First-principles data

According to PBEsol, the cobalt hafnium zirconium silicide Co4HfZrSi4 [No. 65] (under +4.5% shear between [001] and [100]) has a DOS near E_F (about ±0.2 eV) of 0.531 states/eV per atom, a strain energy of 7.897 meV per atom and a shearing stress (τ) of 4.279 GPa.

At the RPBE level, the nickel hafnium manganese oxide Ni2HfMnO6 [No. 146] (remark: not the ground state; doubtful) shows an E_form of -1.7 eV atom⁻¹.

In experiments on SiS2 (I-42d), the volume is 21.34 Å³/atom (diffraction). According to r2SCAN, SiS2 [No. 5] has an average volume per atom of 26 Å3/atom.

In experiments on unstrained AgCl (Fm-3m), the volume is 21.33 Å³/atom (diffraction). At the PBE level, zinc blende AgCl (uniaxially strained by +2% along [110]) shows an average volume per atom of 28 Å3/atom.

At the LDA level, the tungsten molybdenum telluride WMo3Te8 [No. 44] ((010) in-plane biaxial strain of -1.5%, no out-of-plane cell relaxation) (remark: doubtful) shows an effective mass of electrons of 0.43 m_e.

According to r2SCAN, the lanthanum scandium titanium oxide La2ScTiO6 [No. 87] has a net magnetic moment μ of 0.1 Bohr magnetons per atom.

As measured, HgGa2Se4 (I-4) has a smallest direct gap of 1.95 eV (thiogallate, 300 K, optical). According to PBE, defect chalcopyrite HgGa2Se4 [I-4] has a calculated minimum direct band gap of 0.909 eV.

At the LDA level, the titanium molybdenum nitride TiMo3N4 [No. 164] ((0001) in-plane biaxial strain of -1%) shows an average volume per atom of 9 Å3/atom.